DFT results

formula & space group & case & functional & remark & result & observed \\
\hline
hexagonal ordered InSe0.75S0.25 & P-6m2 & - & PET-OMat-S+D3(BJ) (machine-learned potential) & - & formation energy -0.51 eV atom⁻¹ & - \\
hexagonal Co9Mg5As7 & P-6 & - & RPBE & - & theoretical VBM–CBM gap 0.00 eV & - \\
monoclinic ordered Sn0.25Ge0.75Te & Pm & - & rev-vdW-DF2 & - & unit cell dimension a 4.573 Å; b-axis length 4.267 Å; lattice parameter c 11.91 Å; density 6.053 g/cm^3; average nearest-neighbor distance ⟨dNN⟩ 2.814 Å; β (conventional cell) 91.08 ° & - \\
orthorhombic FeAgF4 & Cmmm & - & DFT-PBEsol & - & unit cell dimension a 7.307 Å; b-axis length 7.402 Å; lattice parameter c 3.126 Å; density 4.709 g/cm^3; average nearest-neighbor distance ⟨dNN⟩ 2.008 Å; shortest bond length from Fe to its first coordination sphere 1.887 Å & - \\
SrBrI & P3m1 & - & SCAN & - & theoretical VBM–CBM gap 4.59 eV & SrBrI (Pnma): optical gap = 5.7 eV (78 K) \\
trigonal ZnMg5O6 & P31m & (10-10) in-plane biaxial strain of +1% & DFT (r2SCAN) & - & theoretical Eg^dir 3.647 eV & - \\
trigonal BeCd5S3Se3 & P3m1 & - & DFT (r2SCAN) & - & elastic stiffness c13 42.51 GPa; elastic stiffness c33 107.7 GPa; elastic stiffness c44 14.58 GPa; Hill-averaged Poisson ratio 0.369; polycrystalline longitudinal sound velocity 4.016 km/s; speed of sound (shear waves, polycrystal) 1.830 km/s & - \\
hexagonal HfSiC2 & P63mc & - & DFT-PBEsol & doubtful & ⟨ε∞⟩ 12.93; n_avg (long-wavelength limit, mean over directions) 3.596 & - \\
awaruite (Ni3Fe) & - & - & WC & - & density of electronic states g(E) within roughly 0.2 eV on either side of the Fermi level 0.692 states/eV per atom; average band velocity magnitude at EF 3.415 10⁵ m/s; spin polarization around the Fermi energy -58.92 %; maximum spin magnetic moment on a single atom 2.901 μB & ordered moment = 2.97 μB (Cu3Au type (L1_2), for Fe, 298 K, neutron diffraction and magnetization) \\
trigonal ordered Al0.25Ga0.75N & P3m1 & uniaxial [11-20] strain of -1.5% & GFN1-xTB (tight binding) & - & E_strained − E_unstrained 1.314 meV per atom; uniaxial stress (tension positive) -2.196 GPa & - \\
YInN2 & P4/mmm & +2% biaxial strain in the (001) plane, other dimensions held & DFT-PBEsol & - & DOS at EF 0.036 states/eV per atom; E_strained − E_unstrained 12.13 meV per atom; mean biaxial stress (tension positive) 6.967 GPa & - \\
Ga4P2AsSb & Amm2 & - & PBEsol+D3(BJ) & - & atomic volume 22.4 Å³/atom & - \\